{"compound": "CaTe₃", "space_group": "Im-3m", "method": "r2SCAN+rVV10, from the optical spectrum", "plasma energy of the free electrons [eV]": 7.46}
{"compound": "HfZrBI₂", "space_group": "P3m1", "system": "wavelength: 633, thickness: 10", "method": "r2SCAN, from the optical spectrum", "plasma energy of the free electrons [eV]": 3.28}
{"compound": "L21 Au₂ZrIn", "method": "r2SCAN, from the optical spectrum", "plasma energy of the free electrons [eV]": 5.30}
{"compound": "Li2BC", "space_group": "P-6m2", "method": "r2SCAN+rVV10, from the optical spectrum", "plasma energy of the free electrons [eV]": 4.70}
{"compound": "Ta₃N₄", "space_group": "Pm-3m", "method": "r2SCAN, from the optical spectrum", "plasma energy of the free electrons [eV]": 7.78}
{"compound": "SbTe₂", "space_group": "P-3m1", "system": "wavelength: 250, thickness: 10", "method": "PBEsol, from the optical spectrum", "plasma energy of the free electrons [eV]": 7.77}
{"compound": "Ba2TaS4", "space_group": "I4/mmm", "method": "r2SCAN+rVV10, from the optical spectrum", "plasma energy of the free electrons [eV]": 2.78}
{"compound": "SrAs₂", "space_group": "I4/mmm", "method": "r2SCAN+rVV10, from the optical spectrum", "plasma energy of the free electrons [eV]": 6.87}
{"compound": "Ca₂N", "space_group": "R-3m", "system": "wavelength: 633, thickness: 200", "method": "PBEsol, from the optical spectrum", "plasma energy of the free electrons [eV]": 2.69, "observed": "plasma energy = 2.78 eV (Drude-Lorentz fit to reflectivity)"}
{"compound": "Ni₃GeSb", "space_group": "P-6m2", "method": "r2SCAN, from the optical spectrum", "plasma energy of the free electrons [eV]": 4.81}
{"compound": "CaPtB", "space_group": "P-6m2", "method": "r2SCAN, from the optical spectrum", "plasma energy of the free electrons [eV]": 6.73}
{"compound": "Ba₂GaSiC₆", "space_group": "P-6m2", "system": "wavelength: 800, thickness: 10", "method": "PBEsol, from the optical spectrum", "plasma energy of the free electrons [eV]": 3.95}
{"compound": "ZnC2", "space_group": "P-6m2", "system": "wavelength: 633, thickness: 10", "method": "r2SCAN, from the optical spectrum", "plasma energy of the free electrons [eV]": 5.06}
{"compound": "NaPt₃B", "space_group": "P6/mmm", "method": "r2SCAN, from the optical spectrum", "plasma energy of the free electrons [eV]": 5.44}
{"compound": "CaLu₃Pd₄", "space_group": "Im-3m", "method": "r2SCAN, from the optical spectrum", "plasma energy of the free electrons [eV]": 6.28}
{"compound": "RaAu2", "space_group": "P6/mmm", "method": "r2SCAN, from the optical spectrum", "plasma energy of the free electrons [eV]": 4.19}
{"compound": "Pt₂ZnGa₂Si", "space_group": "P-4m2", "system": "wavelength: 532, thickness: 10", "method": "PBEsol, from the optical spectrum", "plasma energy of the free electrons [eV]": 7.06}
{"compound": "ScNi₂Zn", "space_group": "Fm-3m", "method": "r2SCAN, from the optical spectrum", "plasma energy of the free electrons [eV]": 6.16}
{"compound": "TiRh₇", "space_group": "Fm-3m", "system": "wavelength: 800, thickness: 10", "method": "PBEsol, from the optical spectrum", "plasma energy of the free electrons [eV]": 6.96}
{"compound": "NaIr2B2", "space_group": "Fddd", "method": "r2SCAN, from the optical spectrum", "plasma energy of the free electrons [eV]": 3.83}
{"compound": "Mg₅Pd", "space_group": "P4/mmm", "method": "r2SCAN, from the optical spectrum", "plasma energy of the free electrons [eV]": 6.62}
{"compound": "Ba₃In₉BiTe₂", "space_group": "I4/mmm", "method": "r2SCAN+rVV10, from the optical spectrum", "plasma energy of the free electrons [eV]": 4.01}
{"compound": "BiSb₂Te", "space_group": "P-3m1", "method": "r2SCAN, from the optical spectrum", "plasma energy of the free electrons [eV]": 2.60}
{"compound": "Mg₂PtP", "space_group": "P6₃/mmc", "system": "wavelength: 633, thickness: 10", "method": "PBEsol, from the optical spectrum", "plasma energy of the free electrons [eV]": 4.35}